Calculated properties

Mg2Zn2SnSiO8 (Imm2) was studied in mBJ, where its computed band gap equals 3.66 eV. The (0 1 0) facet of zuktamrurite (FeP2) (film thickness 16.8 Å) was studied in HSEsol (remark: doubtful: the step to a band edge, which was taken from another method's bands, may not hold here), where its computed band gap equals 1.00 eV. In experiments on bulk FeP2 (Pnnm), the band gap is 0.37 eV. Within HSE06@PBE, a sheet of BiSbSeSTe is found to have a computed band gap of 1.54 eV. a rh-In2O3(0001) slab (film thickness 9.7 Å) was studied in DFT-PBEsol, where its computed band gap equals 1.42 eV. Experimentally, bulk In2O3 (corundum (α), R-3c) has an optical gap of 3.7 eV. Within DFT (r2SCAN), Al2AsP (P-4m2, tetragonal) is found to have a computed band gap of 1.58 eV. The (0001) facet of quartz (SiO2) (P3221, trigonal) (film thickness 7.3 Å) was studied in PBE0@PBE, where its computed band gap equals 6.31 eV. Experiment gives bulk SiO2 (quartz, P3121) a band gap of 9.0 eV (approximate). a ZrTiN2(0 1 0) slab (Pmmn, orthorhombic) (film thickness 8.8 Å) was studied in DFT-PBEsol, where its computed band gap equals 0.00 eV. Within DFT (r2SCAN), ZrOSe (P4/nmm) is found to have a computed band gap of 1.01 eV. Within hybrid DFT (HSE06), Ga4Al3InP8 (Pm, monoclinic) is found to have a computed band gap of 2.23 eV. a wurtzite CdTe(11-20) slab (film thickness 11.7 Å) was studied in revPBE+D3(BJ), where its computed band gap equals 1.54 eV. Measurements on CdTe (P63mc) find a band gap of 1.47 eV (film, UV-Vis absorption). Within DFT-PBEsol, TiNbRuAl2 (I4mm, tetragonal) is found to have a computed band gap of 0.00 eV. A sheet of Ga2SeS (P3m1) (1 layer) was studied in DFT (LDA), where its computed band gap equals 2.12 eV. an alpha-cristobalite GeO2(0 0 1) slab (film thickness 9.0 Å) was studied in HSE06@PBE, where its computed band gap equals 3.79 eV. As measured, bulk GeO2 (rutile, P42/mnm) has a band gap of 4.6 eV. Within hybrid DFT (HSE06), ReSTe (F-43m, cubic) is found to have a computed band gap of 0.52 eV. Within DFT-PBEsol, a BAlAsSb(11-20) slab (R3m, rhombohedral) (film thickness 5.8 Å) (remark: doubtful: the gap is so narrow that the bands may be crossed or inverted) is found to have a computed band gap of 0.10 eV. A two-dimensional (2D) nanosheet of InGaSe2 was studied in hybrid DFT (HSE06), where its computed band gap equals 2.60 eV.